Calculated properties

* tetragonal SrCaZnN₂ (I4mm): DFT-LDA mean atomic volume 16.5 Å³ per atom
* triclinic HfPt₂Se₄Te₂ (P1): rev-vdW-DF2 mean atomic volume 24.2 Å³ per atom
* rhombohedral RbLi₂AsCl₆ (R-3): DFT (PBEsol) mean atomic volume 26.7 Å³ per atom
* Ru2AgCu3 (Pm): PET-OMat-S (machine-learned potential) mean atomic volume 13.8 Å³ per atom
* orthorhombic Au₂Cu₄MgZn (C222): OFR2 mean atomic volume 13.7 Å³ per atom
* tetragonal Cs₂TeI₄ (I4/mmm): r2SCAN+D3(BJ)-ATM mean atomic volume 52.0 Å³ per atom
* tetragonal Mg₂PtSn (P4/mmm): DFT (r2SCAN) mean atomic volume 19.2 Å³ per atom
* NaLiMnBr2Cl2 (Pm): DFT (r2SCAN) mean atomic volume 24.0 Å³ per atom
* orthorhombic Ti₆Nb₃Fe₂Co (Cmmm): DFT (PBEsol) mean atomic volume 14.7 Å³ per atom
* rhombohedral La₂Pd₆Al (R-3m): MACE-MPA-0 (machine-learned potential) mean atomic volume 19.5 Å³ per atom
* cubic LaYRhCu (F-43m): DFT (r2SCAN) mean atomic volume 22.0 Å³ per atom
* Hg2Zn3S4Se (Cm): PET-MAD-S 1.6+D3(BJ) (machine-learned potential) mean atomic volume 22.2 Å³ per atom
* orthorhombic TiCu₃Ag₅ (Imm2): EAM (force field) mean atomic volume 15.8 Å³ per atom
* Ca2IrPtSn4 (Amm2): DFT (PBEsol) mean atomic volume 22.1 Å³ per atom
* monoclinic PbCuF₄ (C2/m): SevenNet-0 (machine-learned potential) mean atomic volume 16.0 Å³ per atom
* Cs3RbIr2Cl2Br10 (Pmm2): DFT (r2SCAN) mean atomic volume 33.3 Å³ per atom
* orthorhombic PtPd₈Sn₂ (Immm): MACE-MPA-0 (machine-learned potential) mean atomic volume 16.9 Å³ per atom
* tetragonal ordered PbSe₀.₇₅Te₀.₂₅ (P4/mmm): DFT (r2SCAN) mean atomic volume 30.9 Å³ per atom
* tetragonal Mg₂Rh₂Zn (P4/mbm): DFT (r2SCAN) mean atomic volume 16.0 Å³ per atom
* tetragonal LiSr₄TaNb₂O₁₂ (I4/mmm): mBEEF mean atomic volume 13.1 Å³ per atom
* monoclinic Y₂Rh₂Zn (C2/c): MACE-MPA-0 (machine-learned potential) mean atomic volume 20.3 Å³ per atom
* tetragonal La₂Y₃SbO₈I₂ (I4mm): hybrid DFT (HSE06) mean atomic volume 18.8 Å³ per atom
* monoclinic Fe₂Co₅Pd₅ (C2/m): PET-OMat-S (machine-learned potential) mean atomic volume 13.1 Å³ per atom
* monoclinic MgMoF₆ (C2/m): rVV10 mean atomic volume 12.9 Å³ per atom
* monoclinic In₃Ga₃N₅As (Cm): DFT (PBEsol) mean atomic volume 15.0 Å³ per atom
* orthorhombic LiBa₂Sr₂B₃N₆ (Fmmm): DFT (r2SCAN) mean atomic volume 15.9 Å³ per atom
* rhombohedral Na₃WO₃F₃ (R3): r2SCANh mean atomic volume 13.1 Å³ per atom
* triclinic ZnInGe (P-1): DFT (r2SCAN) (remark: doubtful: it relaxed to a cell whose proportions differ from the given one's by over 8%) mean atomic volume 20.1 Å³ per atom
* WC-type VN (P-6m2): DFT (PBEsol) mean atomic volume 8.4 Å³ per atom [expt.: VN (Fm-3m): volume = 8.77 Å³/atom (diffraction)]
* rhombohedral Hf₆Zn₇ (R-3m): DFT (r2SCAN) mean atomic volume 17.2 Å³ per atom
* Si2GeSn (Fmm2): DFT (PBEsol) mean atomic volume 25.3 Å³ per atom
* cubic Sr₂CoVO₆ (Fm-3m): DFT (r2SCAN) mean atomic volume 10.9 Å³ per atom